## cubic perovskite NdCoO3 (Pm-3m)
TPSS results
calculated Eg: 0.00 eV

## inverse spinel MgGa2O4 (Imma), -2.4% uniaxial strain along [010]
HSE06@PBE results
calculated Eg: 4.57 eV

## K2Ag2SeTe (P4mm), (001) biaxial strain, ε = -1%
HSE results
calculated Eg: 1.23 eV

## Ba3Sn2 (P43212), uniaxial [001] strain of +1%
PBE0@PBE results
remark: doubtful: the k-points may have missed a band edge, or a crossing of bands
calculated Eg: 1.46 eV

## PbSnZr2O6 (P4/mmm)
GGA-PBE results
calculated Eg: 2.05 eV

## TaMo (Cmmm), (100) biaxial strain, ε = +0.75%
DFT-LDA results
calculated Eg: 0.00 eV

## SrCu2Sb2 (P-3m1)
LAK results
calculated Eg: 0.00 eV
measured: SrCu2Sb2 (P4/nmm): band gap 0 eV (a metal, no gap)

## TiMo3Fe8 (P3m1)
r²SCAN results
calculated Eg: 0.00 eV

## Sr2SnTiO6 (Fm-3m)
GGA-PBEsol results
calculated Eg: 3.16 eV

## In5P3As2 (Cm)
r²SCAN results
calculated Eg: 0.61 eV
measured: In5P3As2 (alloy, F-43m): band gap 0.93 eV (film, 4 K, photoluminescence)

## AgScTe2 (P4/mmm), P = 1 GPa
HSE results
calculated Eg: 0.00 eV

## CuAlF2Cl2 (P4mm)
HSE results
calculated Eg: 2.38 eV

## YAlO3 (I4/mcm)
AM05 results
calculated Eg: 3.67 eV

## SnGeSSe (Pm)
HSE06@PBE results
calculated Eg: 1.00 eV

## ordered Ge0.4Si0.6 (R-3m)
HSEsol results
calculated Eg: 1.04 eV

## InAl2P3 (P3m1)
HSE06@PBE results
calculated Eg: 1.99 eV

## wurtzite AlSb (P63mc)
GW (G₀W₀@PBE) results
calculated Eg: 1.52 eV
measured: AlSb (F-43m): band gap 1.58 eV (indirect)

## phenacite-type Ge3N4
B3LYP results
calculated Eg: 4.05 eV

## WSeS (P-6m2)
HSE06@PBE results
calculated Eg: 0.98 eV
measured: WSeS (P3m1): optical gap 1.89 eV (film, 1 layer, 4 K, reflectance contrast and photoluminescence)

## LaLuO3 (R-3c), at 4 GPa
LDA (VWN) results
calculated Eg: 3.81 eV
measured: LaLuO3 (perovskite, Pnma) at ambient pressure: optical gap 5.6 eV

## alpha-CaF2, +1.5% strain along [110], no Poisson relaxation
GW (G₀W₀@PBE) results
calculated Eg: 10.41 eV
measured: unstrained CaF2 (fluorite, Fm-3m): band gap 12.2 eV (low temperature)

## Zn2SeTe (P-4m2)
GGA-PBE results
calculated Eg: 0.81 eV
measured: ZnSe0.5Te0.5 (alloy, F-43m): band gap 2.12 eV

## SnCSi2O8 (C2), under biaxial strain of -2.25% in the (001) plane, other dimensions fixed
SCAN results
calculated Eg: 3.45 eV

## VSSe, ultrathin sheet, in-plane εxx = εyy = +0.5%
DFT-LDA results
calculated Eg: 0.00 eV